Simulation summary

Within HSE, Pb3SeTe2 (Immm) (+1% (001) biaxial strain) is found to have an a-axis lattice constant of 4.565 Å, a unit cell dimension b of 6.484 Å, a c of 13.49 Å, a density ρ of 7.948 g/cc, a mean distance to the closest neighbouring atom of 3.173 Å and a d_min(Se–first shell) of 3.107 Å. ordered Mg0.25Zn0.75Se (P-43m) was studied in rVV10, where its direction-averaged hole mass m_h (harmonic mean) equals 0.262 m_0. Within HSE, MgSc3Mn2 (P4/mmm) (lattice parameters set to MgSc3Ru2 values) (remark: doubtful; without LO-TO splitting) is found to have a highest optical phonon frequency at Γ of 302 cm^-1. Within GGA-PBEsol, Sn7Ge3PbSi (P3m1) is found to have an elastic stiffness c33 of 89.63 GPa, an elastic stiffness c44 of 21.87 GPa, a max. Γ phonon freq. (computed cell) of 301.5 cm^-1, a ΔE_mix vs. P3m1 Sn7Ge3Si2 and P3m1 Sn7Ge3Pb2 of 5.997 meV/atom, a Voigt-Reuss-Hill Poisson ratio ν_VRH of 0.278 and a v_L (polycrystal) of 3.721 km/s. Within HSE, Li2PdF3Cl (Amm2) (remark: doubtful) is found to have a direction-averaged hole mass m_h (harmonic mean) of 0.988 m_0. Within r²SCAN, Na2PbGeTe2Se2 (Fmm2) is found to have a density ρ of 5.378 g/cc, a mean distance to the closest neighbouring atom of 2.663 Å, an a-axis lattice constant of 10.41 Å, a unit cell dimension b of 11.23 Å, a c of 7.813 Å and a nearest-neighbor distance averaged over Se atoms of 2.372 Å. Within r2SCANh+SOC, CuHg2AlSe4 (I-42m) is found to have a volume per atom of 25.0 Å^3/atom. AlRhF6 (R-3) was studied in PET-MAD-S 1.6+D3(BJ) (machine-learned potential), where its bulk modulus equals 57 GPa. Gd3ScO (Pm-3m) (6 GPa) was studied in AM05+U (remark: not the ground state), where its volume per atom equals 21.4 Å^3/atom. Within HSE, ZrGe (Cmcm) (-1.5% (001) biaxial strain) is found to have a volume per atom of 18.3 Å^3/atom. Cu3AsS4 (P-43m) (+3% (111) biaxial strain) was studied in r2SCAN+SOC, where its volume per atom equals 18.8 Å^3/atom. When unstrained Cu3AsS4 (Pmn21) is measured, the volume is 18.27 Å³/atom (diffraction). Within r2SCAN+rVV10, Ge3SSeTe4 (P3m1) (lattice parameters set to Hf3SSeTe4 values) (remark: doubtful: this method may have relaxed the cell to another structure than the given one) is found to have a wavenumber of the lowest-lying optical phonon at the Brillouin zone centre (negative if imaginary) of -51.52 cm^-1.